First-principles data

| compound | symmetry | system | theory | remark | volume per atom [Å^3/atom] | experimental value |
|---|---|---|---|---|---|---|
| trigonal ordered WS$_{1.5}$Se$_{0.5}$ | P$\bar{3}$m1 | +2.4% biaxial strain in the (0001) plane | r2SCAN+rVV10 | - | 19 | - |
| monoclinic ordered Mg$_{0.5}$Zn$_{0.5}$O | Cm | at 3 GPa | MACE-MPA-0 (machine-learned potential) | - | 12 | - |
| monoclinic FeNbS$_4$ | P2/m | at 3 GPa | rev-vdW-DF2 | - | 16 | - |
| trigonal potassium hexafluorogermanate (K$_2$GeF$_6$) | P$\bar{3}$m1 | +0.5% uniaxial strain along [0001] | GGA-PBEsol | - | 14 | unstrained K2GeF6 (P-3m1): volume 14.13 Å³/atom (diffraction) |
| rhombohedral Cd$_2$PbGeO$_6$ | R3 | - | GGA-PBEsol | - | 12 | - |
| BiSbSeTe2 | R3m | - | LDA | - | 30 | - |
| Mo5B2Si | I4/mcm | at 10 GPa | GGA-PBEsol | - | 12 | Mo5B2Si (I4/mcm) at ambient pressure: volume 12.46 Å³/atom (diffraction) |
| trigonal WMo$_2$S$_6$ | P3m1 | - | PBE+D3(BJ) | - | 17 | - |
| hexagonal Al$_2$NI | P$\bar{6}$m2 | - | r2SCAN+rVV10 | - | 21 | - |
| monoclinic GeSi$_4$C | Cm | - | PET-MAD-S 1.6 (machine-learned potential) | - | 17 | - |
| orthorhombic GeSi$_2$N$_4$ | Imma | -1.6% biaxial strain in the (001) plane | MACE-MPA-0 (machine-learned potential) | - | 9 | - |
| monoclinic Hf$_2$Zr$_4$C$_3$N$_3$ | C2/m | -2.4% biaxial strain in the (100) plane | PET-OMAD-S (machine-learned potential) | - | 12 | - |
| monoclinic SnGe$_7$S$_2$Se$_6$ | Pm | -0.8% biaxial strain in the (001) plane | rev-vdW-DF2 | - | 23 | - |
| cubic SnOS | P2$_1$3 | - | GGA-PBEsol | - | 16 | - |
| trigonal ordered Ga$_{0.5}$Al$_{0.5}$Bi | P3m1 | - | WC | - | 32 | - |
| trigonal ordered W$_{0.5}$Mo$_{0.5}$Al$_5$ | P312 | -1% biaxial strain in the (10-10) plane | SevenNet-l3i5 (machine-learned potential) | - | 15 | - |
| Nb2VN3 | Immm | at 4.5 GPa | BLYP | doubtful | 11 | - |
| Rb2Co3CrF12 | C2/m | - | PBE+U | - | 16 | - |
| cubic PbTiO3 | Pm-3m | - | MS2 | - | 12 | PbTiO3 (P4mm): volume 12.67 Å³/atom (158 K, diffraction) |
| MoPt2-type VNi$_2$ | - | +0.75% biaxial strain in the (010) plane | MEAM (force field) | doubtful: it relaxed to a cell whose proportions differ from the given one's by over 8% | 12 | unstrained VNi2 (Immm): volume 11.57 Å³/atom (diffraction) |
| orthorhombic NbTaV$_2$Si$_4$ | Pmmm | at 16 GPa | GGA-PBEsol | - | 13 | - |
| InN | F-43m | - | rVV10 | - | 16 | InN (P63mc): volume 15.39 Å³/atom (diffraction) |
| trigonal ordered Cd$_{0.75}$Zn$_{0.25}$S | P3m1 | - | PET-OMat-S (machine-learned potential) | - | 25 | - |
| monoclinic ordered Sn$_{0.5}$Ge$_{0.5}$ | Pm | - | PET-MAD-S 1.6 (machine-learned potential) | - | 29 | - |